cuprite-type argentous oxide, uniaxial strain ε = +0.8% along [110] / PBE / volume 18.6 Å3/atom [measured: unstrained Ag2O (Pn-3m): volume 17.98 Å³/atom (diffraction)]
B2 AuZn (Pm-3m), +2% biaxial strain in the (001) plane / r²SCAN (remark: doubtful) / strain energy -1.276 meV per atom
polar orthorhombic zirconium oxide, +1% isotropic strain within the (100) plane / HSE06 / theoretical lowest direct bandgap 5.660 eV [measured: unstrained ZrO2 (monoclinic, P21/c): smallest direct gap 5.3 eV (electron energy loss spectroscopy)]
MgCd2CoO4 (Cm) / optB86b-vdW+U / theoretical energy gap 0.34 eV
orthorhombic CoCrO4 (cobaltous chromate) (Cmcm, No. 63) / MACE-MPA-0 (machine-learned potential) / volume 12.7 Å3/atom [measured: volume 11.92 Å³/atom (diffraction)]
trigonal TaVC (P-3m1, No. 164) / PBEsol / formation energy from the elements -0.53 eV per atom
4H-copper (P63/mmc, No. 194), uniaxial strain ε = +1.5% along [11-20] / GFN1-xTB (tight binding) / lowest Γ-point phonon frequency excluding acoustic modes (imaginary reported as negative) 47.65 cm⁻¹
Ga5AlN6 (R3), -0.8% uniaxial strain along [0001] / GFN1-xTB (tight binding) / volume 12.8 Å3/atom
Al4AsSb3 (Cmmm) / rSCAN / DOS near EF (about ±0.2 eV) 0.428 states/eV per atom
trigonal InAu2Sb3 (P3m1, No. 156) / PET-OMAD-S (machine-learned potential) / lowest Γ-point phonon frequency excluding acoustic modes (imaginary reported as negative) 19.54 cm⁻¹
monoclinic Nb3CN2 (C2/m, No. 12), +3.6% [001] uniaxial strain, lateral dimensions fixed / r²SCAN / mean NN distance 2.208 Å / shortest C–X distance (X in the first shell) 2.193 Å / maximum distance from C to its first-shell neighbors 2.224 Å
BeAl2S4, 2D slab / HSE06@PBE / E_vac − E_VBM 5.76 eV
rhombohedral SnSiGe2 (R3m, No. 160), +2% isotropic strain within the (0001) plane / PBE / DOS near EF (about ±0.2 eV) 0.061 states/eV per atom / strain energy 7.805 meV per atom / average in-plane normal stress (+ tensile, − compressive) 2.432 GPa
rhombohedral ZrTiNb2N4 (R3m, No. 160) / PBEsol / volume 10.5 Å3/atom
orthorhombic NiCu3 (Pmm2, No. 25) / PBEsol (remark: doubtful) / Fermi-surface average of vF 4.432 10⁵ m/s
Ga5Al5C6As2 (P3m1), +1% biaxial strain in the (0001) plane / PBEsol / DOS near EF (about ±0.4 eV) 0.103 states/eV per atom / average in-plane normal stress (+ tensile, − compressive) 2.788 GPa